Calculations on Al2GaYN4 [P-42m, tetragonal] ([110], [001] shear strain component = +5.4%) with PBEsol yield a mean nearest-neighbor separation of 1.960 Å, a minimum first-shell distance around Al of 1.918 Å and a longest center-to-vertex distance in the Al coordination polyhedron of 1.943 Å.
Calculations on WS2 [P63/mmc, hexagonal] ((0001) biaxial strain, ε_∥ = +3%, ε_⊥ = 0) with PBE+D3(BJ) (remark: without LO-TO splitting) yield a highest-frequency Γ mode without LO–TO splitting of 422 cm⁻¹. Experiment gives WS2 (P63/mmc) a highest zone-centre phonon of 438 cm⁻¹ (at 300 K, by infrared reflectance, on a pressed pellet).
Calculations on Zn2Sc2CP2 [P-6m2, hexagonal] ((0001) biaxial strain, ε_∥ = -3.6%, ε_⊥ = 0) with PW91 yield a density of states at the Fermi energy of 0.186 states/eV per atom.
Calculations on columbite TiO2 (under uniaxial strain of -1.5% in the [001] direction, other dimensions fixed) with GFN1-xTB (tight binding) yield a calculated band gap of 2.0 eV. Measurements on TiO2 (Pbcn) find a band gap of 3.18 eV (powder, nanostructure, valence-loss EELS and UV-VIS diffuse reflectance).
Calculations on h-BN (-2% (0001) biaxial strain) with LDA (remark: doubtful) yield a hole effective mass m_h* harmonically averaged over directions of 0.874 mₑ.
With LDA, we obtain for CsTlFBr [P4mm] (remark: doubtful) a lowest optical-branch frequency at the BZ center (negative for an imaginary mode) of 21.60 cm⁻¹.
With HSE06@PBE, we obtain for AlGa2P3 [I-4m2, tetragonal] (-1% (110) biaxial strain) a calculated minimum vertical band gap of 2.409 eV.
With PBEsol, we obtain for HfO2 [Pca21] (-2% uniaxial strain along [100]) a cell volume per atom of 11 Å³ per atom. When unstrained HfO2 (P21/c) is measured, the volume is 11.53 Å³/atom (diffraction).
Calculations on Hf5ZrN6 [P-62m] (+0.75% uniaxial strain along [0001]) with r2SCAN+SOC yield a DOS within ~0.4 eV of E_F of 0.255 states/eV per atom.
Calculations on Zr2PbSnO6 [Pmm2, orthorhombic] with HSE06@PBE yield a calculated minimum vertical band gap of 2.495 eV.
Calculations on Ni3Co3FeMn [Pmm2, orthorhombic] with PET-OMat-S (machine-learned potential) yield a lowest optical-branch frequency at the BZ center (negative for an imaginary mode) of 149.7 cm⁻¹.
With r2SCAN, we obtain for TaNb3CN3 [Pmm2, orthorhombic] (cell parameters taken from Nb3VCN3) a mean nearest-neighbor separation of 2.166 Å and a ⟨d⟩ from the Ta site to its 6 NNs of 2.175 Å.
With GFN1-xTB (tight binding), we obtain for ordered Si1.5Ge0.5C [Cm, monoclinic] (P = 9 GPa) a calculated band gap of 0.0 eV.
Calculations on NbTiSiGe [Pmmm, orthorhombic] with PET-OMat-S (machine-learned potential) yield a bulk modulus K of 138 GPa.
With PBE, we obtain for CdMg5O6 [C2/m, monoclinic] a density ρ of 4.408 g cm⁻³, a mean nearest-neighbor separation of 2.107 Å, a cell length a of 13.43 Å, a unit-cell parameter b of 3.073 Å, a c-axis length of 6.189 Å and a lattice angle β of the conventional cell of 103.3 deg.
With mBJ+SOC, we obtain for beta-quartz GeO2 [P6222] a calculated band gap of 6.0 eV. In the lab, GeO2 (amorphous) shows an optical gap of 5.63 eV.